Simulation summary

- rhombohedral Sn₃Bi₂Te₆ (space group R3̄m): DFT-HSE06 computed direct gap E_g^dir 0.56 eV
- spinel CdLa₂Se₄: DFT-HSE06 computed electronic band gap 1.43 eV
- FeCd11As24 (space group C222): r2SCAN+rVV10 maximum local moment m_max 3.37 μ_B, saturation magnetisation μ_0M_s 0.00 T, ferromagnetic stabilization energy relative to the lowest competing magnetic order -19 meV per magnetic atom
- triclinic ordered Sb₂Se₂.₆₂₅S₀.₃₇₅ (space group P1̄): r2SCAN+rVV10 bulk elastic modulus 26 GPa
- gallium mononitride (GaN): r2SCAN+rVV10 crystallographic density D_x 6.15 g cm⁻³, energy relative to the most stable decomposition products -690 meV/atom, cohesion energy 4.63 eV atom⁻¹ [observed: density = 6.095 g/cm³ (wurtzite, 300 K), cohesive energy = 4.48 eV per atom (wurtzite)]
- monoclinic Al₂₄Ga₇TlN₃₂(010) surface (space group Cm): DFT-r2SCAN surface energy σ 2.34 J/m2
- monoclinic Sb₃AsSe₆ (space group P2₁/m): the study of doping limits (r2SCAN+rVV10, against HSE06's band edges) p-type doping limit above the VBM -0.14 eV
- orthorhombic NiNb₂Se₅ (space group Cmcm): r2SCAN+rVV10 particle elongation (Gibbs–Wulff construction) 1.25, degree of flatness of the equilibrium particle shape 3.27, Wulff area fraction of the main facet family 56 %, Wulff-shape surface energy Σγ_hkl A_hkl/ΣA_hkl 0.37 J/m2, energy of formation of a 5 nm nanocrystal -0.763 eV atom⁻¹, sphericity of the equilibrium crystal shape 0.71
- Al10Ge2O19 (space group Cmc21): r2SCAN, averaged at 300 K, over all directions direction-averaged hole mass 8.26 m₀
- cubic RuSeS (space group P2₁3), V_{Se} defect: the study of a defect in HSE06 (with r2SCAN's lattice and size correction) distance of the deepest V_Se transition level from the closest band edge in HSE06 0.82 eV, HSE06 donor ionization energy 0.82 eV
- cubic perovskite potassium tantalum oxide, neutral V_{Ta} defect, under tantalum-rich conditions: DFT-r2SCAN formation energy E_f 16.36 eV
- SrAg (space group P63/mmc): r2SCAN+rVV10 crystallographic density D_x 4.53 g cm⁻³, energy relative to the most stable decomposition products 82 meV/atom, cohesion energy 2.74 eV atom⁻¹, DOS at E_F 0.55 per eV per atom [observed: SrAg (orthorhombic, Pnma): density = 5.13 g/cm³ (X-ray diffraction)]
- tetragonal GaBe₂CuTe₄ (space group I4̄2m): DFT-HSE06 computed electronic band gap 1.63 eV
- LuAuO2 (space group R-3m): DFT-HSE06 average volume per atom 15.8 A^3/atom
- Y2InN (space group Cmcm): DFT-HSE06 computed electronic band gap 0.00 eV
- Y2Te5O13 (space group P-1): DFT-r2SCAN electron density-of-states effective mass 3.03 m₀, m*_DOS,h 3.87 m₀, minimum interband spacing to the next-higher band over near-edge electron states 0.07 eV, electron effective mass in the lightest direction 1.29 m₀, m*_e along the heaviest axis 4.71 m₀, energy separation between the CBM and the opposite-spin conduction band edge 0.00 eV
- Cu3AsSe3S (space group Cm): DFT-HSE06 computed direct gap E_g^dir 0.56 eV, crystallographic density D_x 5.33 g cm⁻³, energy relative to the most stable decomposition products 4 meV/atom
- triclinic Ti₂₆Zr₂₇SrC₅₄ (space group P1̄): DFT-r2SCAN crystallographic density D_x 5.81 g cm⁻³, energy relative to the most stable decomposition products 117 meV/atom, cohesion energy 7.23 eV atom⁻¹, DOS at E_F 0.14 per eV per atom
- orthorhombic ordered CdTe₀.₂₅Se₀.₇₅ (space group Pmm2): DFT-HSE06 computed direct gap E_g^dir 1.24 eV, computed SOC-corrected band gap 1.09 eV, crystallographic density D_x 5.55 g cm⁻³, energy relative to the most stable decomposition products 10 meV/atom
- hexagonal InY₂ (space group P6₃/mmc): DFT-r2SCAN average volume per atom 28.4 A^3/atom [observed: volume = 28.26 Å³/atom (diffraction)]
- cubic Laves phase lanthanum dialuminide: r2SCAN+rVV10 particle elongation (Gibbs–Wulff construction) 1, degree of flatness of the equilibrium particle shape 1, Wulff-shape surface energy Σγ_hkl A_hkl/ΣA_hkl 1.293 J/m2, energy of formation of a 5 nm nanocrystal -0.327 eV atom⁻¹, sphericity of the equilibrium crystal shape 0.98
- rhombohedral PtBrCl(134̄1) surface (space group R3̄m): r2SCAN+rVV10 surface energy σ 0.18 J/m2
- LiCaBi (space group Pnma): DFT-r2SCAN bulk elastic modulus 34 GPa
- Zr8C4N3 (space group C2/m): DFT-PBEsol average volume per atom 13.2 A^3/atom